DFT results

With GGA-PBE, we obtain for monoclinic Ge(SeO3)2 (P21/c) a calculated smallest direct band-gap energy E_g,dir of 3.71 eV. In experiments on Ge(SeO3)2 (P21/c), the band gap is 5.27 eV (powder, optical diffuse reflectance). Calculations on Bi3IrS3 (R3) with HSE yield a calculated smallest direct band-gap energy E_g,dir of 0.93 eV. Calculations on TlAl2ClF6 (P4bm) with HSE yield a calculated smallest direct band-gap energy E_g,dir of 4.99 eV. Calculations on monoclinic NaMnF4 (P21/c) with r2SCAN+U yield a calculated smallest direct band-gap energy E_g,dir of 2.23 eV. Calculations on monoclinic Ni3Pd2Cl10 (C2/m) with r2SCAN+U yield a calculated smallest direct band-gap energy E_g,dir of 1.43 eV. With HSEsol, we obtain for orthorhombic K2NaTlAs2 (Ibam) a calculated smallest direct band-gap energy E_g,dir of 0.89 eV and a density ρ of 4.30 g/cm³. With HSE, we obtain for monoclinic CaMnTc2O6 (Pc) a calculated smallest direct band-gap energy E_g,dir of 2.64 eV and a density ρ of 5.69 g/cm³. With HSE, we obtain for monoclinic RbAuCl3 (C2/m) a calculated smallest direct band-gap energy E_g,dir of 0.98 eV and a calculated SOC-corrected band gap of 0.87 eV. Calculations on triclinic KAl2H7 (P-1) with r²SCAN yield a calculated smallest direct band-gap energy E_g,dir of 4.41 eV. Calculations on orthorhombic Na2PdSe2 (Cmc21) with r2SCAN+rVV10 yield a calculated smallest direct band-gap energy E_g,dir of 1.41 eV. Calculations on LaTaON2 (I212121) with HSE yield a calculated smallest direct band-gap energy E_g,dir of 2.06 eV. As measured, LaTaON2 (alloy, Imma) has a band gap of 2.0 eV (optical measurement). With HSE, we obtain for YCoTe (F-43m) a calculated smallest direct band-gap energy E_g,dir of 1.60 eV. With r2SCAN+rVV10, we obtain for rhombohedral Tl2Ti(BO3)2 (R-3m) a calculated smallest direct band-gap energy E_g,dir of 2.59 eV. With HSE, we obtain for cubic Ra2AcTaO6 (Fm-3m) a calculated smallest direct band-gap energy E_g,dir of 5.12 eV, a density ρ of 9.11 g/cm³ and an energy relative to the most stable decomposition products of 14 meV/atom. Calculations on orthorhombic CsAuO2 (Cmcm) with HSE yield a calculated smallest direct band-gap energy E_g,dir of 3.66 eV. Calculations on LiGaSe2 (Pmc21) with HSE yield a calculated smallest direct band-gap energy E_g,dir of 2.34 eV. Measurements on LiGaSe2 (Pna21) find a band gap of 3.34 eV (single crystal, 298 K).